Within HLE17, YCrF6 (yttrium chromium fluoride) (R-3, #148) (-4.5% biaxial strain in the (0001) plane, other dimensions held) is found to have a maximum site-projected spin moment of 2.937 μ_B.
Experimentally, unstrained MgTe (β, wurtzite, P63mc) has a static permittivity of 6.1. Within r²SCAN, B8 magnesium telluride (+3% biaxial strain in the (11-20) plane, other dimensions held) is found to have a static dielectric constant of 25.0.
LaBrI2 (P21/m) was studied in r²SCAN, where its heat of formation equals -2.11 eV/atom.
SnCd4S4Te (R3m, #160) was studied in GGA-PBEsol, where its cell volume per atom equals 21.7 Å³/atom.
V4CuZn (P4/mmm) was studied in r²SCAN, where its softest optical mode frequency at q = 0 (negative if unstable) equals 83.06 cm-1.
Within GGA-PBEsol, SrZnP (strontium zinc phosphide) (C2/m, #12) (on the lattice of CaZnP) is found to have a softest optical mode frequency at q = 0 (negative if unstable) of 116.5 cm-1.
Measurements on Ag2GeS3 (Cmc21) find a formation enthalpy of -198 kJ/mol (298 K, EMF). Ag2GeS3 (Cmc21, #36) was studied in GGA-PBEsol, where its heat of formation equals -0.24 eV/atom.
Within MACE-MPA-0 (machine-learned potential), V2TiMoSi4 (vanadium titanium molybdenum silicide) (Pm, #6) is found to have a softest optical mode frequency at q = 0 (negative if unstable) of 131.2 cm-1.
Within r²SCAN, V3PtN (Pm-3m) is found to have a cell volume per atom of 12.0 Å³/atom.
hafnium monosulfide (HfS) (P63/mmc, #194) (on the lattice of TiS) was studied in HISS, where its DOS near EF (about ±0.2 eV) equals 0.278 states/eV per atom and its mean Fermi speed equals 5.337 10⁵ m/s.
Within GGA-PBEsol, Sc2Cu2STe3 (C2, #5) (+1% biaxial strain in the (100) plane) is found to have an energy relative to the unstrained structure of 1.302 meV atom⁻¹ and a ⟨σ∥⟩ (tension positive) of 0.924 GPa.
Within PBEsol+SOC, BaCo2Sb2 (barium cobalt antimonide) (Fmmm, #69) is found to have a magnetic moment of 0.35 μB/atom.
Nb6Cr intermetallic (C2/m, #12) (-0.5% uniaxial strain along [100]) was studied in r²SCAN, where its computed bandgap energy equals 0.00 eV.
Ta4Nb3 intermetallic (I4/mmm, #139) was studied in optB88-vdW, where its cell volume per atom equals 18.1 Å³/atom.
Sr3AgPd2Zn3Ga3 (Cm) was studied in HSE, where its computed bandgap energy equals 0.00 eV.
Within TPSS, TiNb2Mo3 (Cmm2) (+2.4% biaxial strain in the (100) plane) is found to have a DOS near EF (about ±0.2 eV) of 1.079 states/eV per atom.
Within PET-OMat-S (machine-learned potential), VPd6In (P4/mmm) is found to have a cell volume per atom of 15.5 Å³/atom.
Within vdW-DF2, PdFe8 (I4/mmm) is found to have a magnetic moment of 2.32 μB/atom.
Within r²SCAN, WNiIrRh intermetallic (I-4m2, #119) is found to have a mass density of 16.48 g/cm3, a mean nearest-neighbor separation of 2.657 Å, a cell parameter a of 3.841 Å, a unit-cell parameter c of 7.342 Å and a mean bond length between the Ni site and its 12 nearest neighbours of 2.677 Å.
Experimentally, Cu2ZnI4 (I-42m) has a band gap of 3.1 eV (film, optical absorption). Cu2ZnI4 (copper zinc iodide) (I-42m, #121) (+2% uniaxial strain along [100]) was studied in GW (G0W0@r²SCAN), where its computed minimum direct energy gap equals 2.874 eV.
zinc-blende ZnO (+4.5% uniaxial strain along [001], other dimensions held) was studied in GGA-PBEsol, where its energy relative to the unstrained structure equals 10.38 meV atom⁻¹ and its tension-positive uniaxial stress equals 7.440 GPa.
Within HSE06+D3(BJ), TiZrSnS6 (Cm) is found to have a computed minimum direct energy gap of 1.339 eV.
YIn4N5 (yttrium indium nitride) (I-4m2, #119) was studied in r²SCAN, where its cell parameter a equals 3.588 Å, its unit-cell parameter c equals 25.04 Å, its mass density equals 6.370 g/cm3 and its mean nearest-neighbor separation equals 2.181 Å.
Within HSE, Zr2GaN (zirconium gallium nitride) (R-3m, #166) (on the lattice of Ti2GaN) is found to have a computed bandgap energy of 0.00 eV.